Calculated properties

Task: estimate the PBEsol+SOC result for Pb2SSe (space group P4/mmm) (biaxially strained by +1.2% in the (110) plane).
Answer: average volume per atom 27.5 A^3/atom

Task: estimate the SevenNet-0 (machine-learned potential) result for wurtzite ZnS (space group P63mc) (started as wurtzite).
Answer: average volume per atom 20.3 A^3/atom
When it is measured, the volume is 19.81 Å³/atom (diffraction).

Task: estimate the EAM (force field) result for FeNi5 (space group P-3m1).
Answer: average volume per atom 11.0 A^3/atom

Q: What does PET-OMat-S (machine-learned potential) give for Sn5S2Se3 (space group R-3m)?
A: The average volume per atom is 26.6 A^3/atom.

Q: What does PBE give for Ga5InN6 (space group P3m1)?
A: The average volume per atom is 12.4 A^3/atom.

Q: What does PET-OMat-S (machine-learned potential) give for MgZnO2 (space group P3m1)?
A: The average volume per atom is 12.3 A^3/atom.

Task: estimate the PBE result for BaCaSi4 (space group P2/m) (+2% [010] uniaxial strain).
Answer: average volume per atom 24.0 A^3/atom

Q: What does EAM (force field) give for Co3Au3Al2 (space group Fmmm)?
A: The average volume per atom is 14.7 A^3/atom.

Q: What does MACE-MPA-0+D3(BJ) (machine-learned potential) give for Si3P4 (space group P63/m) (at 1.5 GPa)?
A: The average volume per atom is 20.1 A^3/atom.

Q: What does LDA give for GeSi7 (space group P-43m) (-0.75% biaxial strain in the (001) plane)?
A: The average volume per atom is 19.9 A^3/atom.

Q: What does PBEsol give for Ti3VWC5 (space group R3m)?
A: The average volume per atom is 9.7 A^3/atom.

Task: estimate the PET-MAD-S 1.6 (machine-learned potential) result for TlYGe2N4 (space group I-4).
Answer: average volume per atom 14.3 A^3/atom